DFT results

Q: What does SevenNet-0 (machine-learned potential) give for the Ba-Pd-Zn compound BaPdZn2 (Cmcm) (remark: doubtful: it relaxed to a cell whose proportions differ from the given one's by over 8%)?
A: The E_form is -0.48 eV atom⁻¹.

Task: estimate the MACE-MPA-0 (machine-learned potential) result for CsRbO2Cl (Cm).
Answer: E_form -1.43 eV atom⁻¹

Task: estimate the r2SCAN result for the Er-Pt compound ErPt (Pnma).
Answer: E_form -1.54 eV atom⁻¹
When it is measured, the formation enthalpy is -237 kJ/mol (powder, direct synthesis calorimetry).

Task: estimate the LDA result for Sn2GeSSe5 (Cm).
Answer: E_form -0.29 eV atom⁻¹

Task: estimate the rVV10 result for a sheet of hafnium vanadium tin sulfide (HfVSnS6) (Cm) (1-layer slab).
Answer: E_form -0.90 eV atom⁻¹

Task: estimate the r2SCAN result for Al5N2PAs2 (Imm2).
Answer: E_form -0.78 eV atom⁻¹

Q: What does MACE-MPA-0 (machine-learned potential) give for indium aluminum antimonide (InAlSb2) (Cm)?
A: The E_form is 0.04 eV atom⁻¹.

Task: estimate the PBEsol result for TiPt (Pnma).
Answer: E_form -0.93 eV atom⁻¹

Q: What does PBEsol give for Zr3Pt2PdAlIn2 (Amm2)?
A: The E_form is -0.86 eV atom⁻¹.

Task: estimate the AM05 result for Mn3Co2Pt3Ni4 (P4mm) (remark: doubtful: it includes the strain energy of another functional's geometry).
Answer: E_form -0.06 eV atom⁻¹

Q: What does MS-B86bl give for Hf6B3N2 (C2/m) (remark: doubtful: it includes the strain energy of another functional's geometry)?
A: The E_form is -0.94 eV atom⁻¹.

Task: estimate the MACE-MPA-0 (machine-learned potential) result for YAgSe2 (P-421m).
Answer: E_form -1.24 eV atom⁻¹

Task: estimate the BEEF-vdW result for strontium lead selenide (SrPb4Se5) (Immm).
Answer: E_form -0.91 eV atom⁻¹

Task: estimate the HSE06 result for Ti2Ru3Ga (P4/mmm) (remark: doubtful: it includes the strain energy of another functional's geometry).
Answer: E_form -0.90 eV atom⁻¹

Q: What does PBEsol give for Sn5HgSe6 (C2/m)?
A: The E_form is -0.38 eV atom⁻¹.

Q: What does PBEsol give for BaScAuSe3 (P21/m)?
A: The E_form is -1.42 eV atom⁻¹.

Task: estimate the r2SCAN result for Ga3Al2PSb4 (R3m).
Answer: E_form -0.25 eV atom⁻¹

Task: estimate the HSE06 result for Y4ScAu5 (P4/mmm) (remark: doubtful: it includes the strain energy of another functional's geometry).
Answer: E_form -0.88 eV atom⁻¹

Q: What does MS1 give for the Au-Ag compound Au2Ag3 (C2/m) (remark: doubtful: it includes the strain energy of another functional's geometry)?
A: The E_form is -0.06 eV atom⁻¹.

Task: estimate the LDA result for SnPtS3Se (Cm) (remark: doubtful: it includes the strain energy of another functional's geometry).
Answer: E_form -0.49 eV atom⁻¹

Q: What does PBEsol give for aluminum tantalum niobium oxide (Al2TaNbO8) (Cm)?
A: The E_form is -2.99 eV atom⁻¹.

Task: estimate the r2SCAN+SOC result for the Hf-Cu-Al compound Hf3Cu2Al7 (R-3m) (remark: doubtful: it includes the strain energy of another functional's geometry).
Answer: E_form -0.40 eV atom⁻¹

Q: What does AM05 give for chromium tin silicide (Cr2SnSi3) (C2) (remark: doubtful: it includes the strain energy of another functional's geometry)?
A: The E_form is -0.07 eV atom⁻¹.

Q: What does PBEsol give for Hf4InC2Sb (P-6m2)?
A: The E_form is -0.80 eV atom⁻¹.

Task: estimate the PBEsol result for the Ca-Mg compound Ca4Mg (P-421c).
Answer: E_form 0.05 eV atom⁻¹

Q: What does LDA give for the Ba-Pd-Zn compound Ba3Pd2Zn4 (C2/m)?
A: The E_form is -0.33 eV atom⁻¹.

Task: estimate the PBEsol result for the Co-Pd-Ni compound Co3PdNi6 (P21/m).
Answer: E_form 0.01 eV atom⁻¹

Q: What does PBEsol give for Ni5Al3 (Cmmm)?
A: The E_form is -0.58 eV atom⁻¹.

Task: estimate the r2SCAN+SOC result for Ca6PdBi2 (P-62m) (remark: doubtful: it includes the strain energy of another functional's geometry).
Answer: E_form -0.73 eV atom⁻¹

Task: estimate the HSE06 result for the Ti-Ir compound Ti6Ir5 (Cmmm) (remark: doubtful: it includes the strain energy of another functional's geometry).
Answer: E_form -0.90 eV atom⁻¹

Q: What does PBEsol give for Rb2PoCl6 (I4/m)?
A: The E_form is -1.40 eV atom⁻¹.

Q: What does r2SCAN give for tantalum niobium vanadium silicide (Ta3NbV6Si6) (Amm2)?
A: The E_form is -0.64 eV atom⁻¹.